[HSE06 hybrid DFT] α-BeSO4: computed electronic band gap = 9.14 eV
[r2SCAN+rVV10] Cs2KMnF6 in I4/mmm, no. 139 (remark: the magnetic order is undecided): maximum local moment m_max = 3.25 μ_B, net magnetization = 0.26 T, lowest energy among non-FM spin configurations, referenced to FM = 0.0 meV per magnetic atom
[r2SCANh] Cd2Hf3O8 in C2/m, no. 12: net spin moment = 0.00 μ_B/atom
[DFT (PBEsol)] Li13Sb3Te2 in I4/mmm: crystallographic density D_x = 3.47 g/cm^3
[r2SCAN+rVV10] TlMgScS3 in P2/m, no. 10: G-modulus = 36.9 GPa, Young's modulus E = 92.7 GPa
[r2SCAN+U+V (U and V by linear response)] FeMoCl6 in P-31c, no. 163, element: Mo: band gap calculated with r²SCAN+U+V = 2.23 eV
[r2SCAN+rVV10] Hf2CO2 in R-3m: crystallographic density D_x = 10.09 g/cm^3, cohesive energy E_c = 7.88 eV/atom
[DFT (PBE)] TiOsP in Ima2: crystallographic density D_x = 10.67 g/cm^3, formation energy ΔE_cp relative to the most competing phases = 18 meV atom⁻¹, cohesive energy E_c = 6.56 eV/atom, density of states at the Fermi energy = 0.49 per eV per atom
[r2SCAN meta-GGA] RbLuTa2O7 in R3: net spin moment = 0.00 μ_B/atom
[r2SCAN meta-GGA] DyHO in I4/mmm, no. 139 (remark: 4f moments left out): net spin moment = 0.00 μ_B/atom
[r2SCAN+U] CrVO4 in Cmmm, no. 65: density of states at the Fermi energy = 0.267 per eV per atom
[HSE06 hybrid DFT] zinc-blende ZnO: computed min. direct gap = 2.41 eV [experiment: band gap 3.27 eV (zinc blende)]
[r2SCAN+rVV10] CdTeO3 in Aem2, no. 39: G-modulus = 30.6 GPa, Young's modulus E = 81.8 GPa
[r2SCAN meta-GGA] Na3PrS3 in R-3c, no. 167: crystallographic density D_x = 3.14 g/cm^3, formation energy ΔE_cp relative to the most competing phases = 60 meV atom⁻¹
[r2SCAN+rVV10] (H3O)2NaAl3F12 in P63/mmc, no. 194: heat of formation = -2.77 eV/atom
[r2SCAN meta-GGA] MoB2 in P63/mmc, no. 194, non-spin-polarized: incompressibility = 295 GPa [experiment: MoB2 (R-3m): bulk modulus 314 GPa (powder, synchrotron XRD in diamond anvil cell to 24.1 GPa)]